First-principles data

In4PSb3 [Pmm2, orthorhombic], +1.2% uniaxial strain parallel to [001] by optB88-vdW => calculated electronic band gap 0.00 eV
barium zirconium titanium oxide Ba2ZrTiO6 [P4/mmm, tetragonal] by PBEsol => calculated electronic band gap 2.27 eV [measured: Ba2ZrTiO6 (alloy, Pm-3m): band gap = 3.3 eV (diffuse reflectance)]
scandium indium aluminum nitride Sc5InAlN7 [Cm, monoclinic], biaxially strained by -2.4% in the (001) plane by revPBE => calculated electronic band gap 0.65 eV
strontium aluminum zirconium oxide SrAl2ZrO6 [I-42m, tetragonal] by LAK => calculated electronic band gap 3.32 eV
nickel titanium lead oxide Ni4TiPbO8 [F-43m, cubic] by RPBE (remark: not the ground state) => calculated electronic band gap 0.00 eV
hafnium tin oxide HfSnO4 [Cmmm, orthorhombic], biaxially strained by -0.5% in the (001) plane by HSE06 => calculated electronic band gap 4.13 eV
sodium germanide NaGe5 [P-42_1m, tetragonal], +1% uniaxial strain parallel to [110] by r2SCAN+rVV10 => calculated electronic band gap 0.00 eV
CdI2-type HfS2, +3% (0001) biaxial strain, out-of-plane dimension fixed by optB88-vdW => calculated electronic band gap 1.25 eV [measured: unstrained HfS2 (1T octahedral layered, P-3m1): band gap = 1.96 eV]
Ga3PAs2 [Cc, monoclinic], biaxially strained by +1.5% in the (010) plane by GLLB-SC => calculated electronic band gap 1.26 eV
GeSi3O8 [Cmmm, orthorhombic] by GW (G0W0 from PBE) => calculated electronic band gap 6.63 eV
Al2YBN4 [Amm2, orthorhombic] by PBE+D3(BJ) => calculated electronic band gap 0.00 eV
Al4Ga4N7As [Cm, monoclinic] by PBEsol => calculated electronic band gap 0.00 eV
In2AlP2As [Imm2] by HSE06@PBE => calculated electronic band gap 1.94 eV
copper bismuth selenide CuBiSe2 [P3m1, trigonal] by HSE06 => calculated electronic band gap 0.00 eV
magnesium zinc selenide MgZnSe2 [Cm, monoclinic] by HSE06@PBE => calculated electronic band gap 2.94 eV
tin zinc selenide Sn4ZnSe5 [I4/mmm, tetragonal], under 6 GPa by PBEsol => calculated electronic band gap 0.00 eV